Simulation summary

In the lab, WO2 (P21/c) shows a volume of 11.09 Å³/atom (diffraction). According to PBEsol, rutile-type tungsten dioxide has a volume of 10.9 A^3/atom. At the r2SCAN level, MnWTi (space group I4mm, #107) (+1% biaxial strain in the (110) plane) shows a volume of 14.3 A^3/atom. According to PBEsol, BiSnPbBaO$_{6}$ (space group F$\bar{4}$3m, #216) has a formation energy of -1.58 eV per atom. According to r2SCAN, ordered Cd$_{0.75}$Zn$_{0.25}$Se$_{0.25}$Te$_{0.75}$ (space group P3m1, #156) has a median optical transition energy of 4.602 eV. At the PBEsol level, Ru$_{2}$LaNaO$_{6}$ (space group P4/mmm, #123) (remark: doubtful) shows a formation energy of -1.79 eV per atom. At the PBEsol level, RuMo$_{2}$Ti$_{2}$ (space group I4/mmm, #139) (-2.4% uniaxial strain along [100]) shows a N(E) within ~0.2 eV of E$_{F}$ of 0.482 states/eV per atom, an elastic strain energy of 10.83 meV per atom and a tension-positive uniaxial stress of -9.447 GPa. According to PBEsol, Na2SiMoN4 (space group I-4) (on the lattice of Na2GeMoN4) has a compression modulus of 65 GPa. According to LDA, Sc$_{2}$CF$_{2}$ (space group R$\bar{3}$m, #166) has an average electron effective mass of 0.62 m0. According to r2SCAN, SrCuO6I (space group P-31c) (-1% biaxial strain in the (0001) plane) has a theoretical electronic band gap of 0.00 eV. According to PET-MAD-S 1.6 (machine-learned potential), Ti4Mo3 (space group Cm) (+1% biaxial strain in the (010) plane) has an elastic strain energy of 2.415 meV per atom and a ⟨σ$_{∥}$⟩ (tension positive) of 2.280 GPa. According to PET-MAD-S 1.6 (machine-learned potential), ordered Zr$_{1.5}$Ti$_{0.5}$NbGe$_{2}$ (space group Amm2, #38) (remark: without LO-TO splitting) has a highest optical phonon frequency at Γ of 277 cm^-1. As measured, FeNi3 (Cu3Au type, Pm-3m) has a saturation moment per atom of 1.2 μB (0 K, ordered state). According to PBEsol+SOC, FeNi$_{3}$ (space group P6$_{3}$/mmc, #194) has a net magnetization of 1.16 μ_B/atom.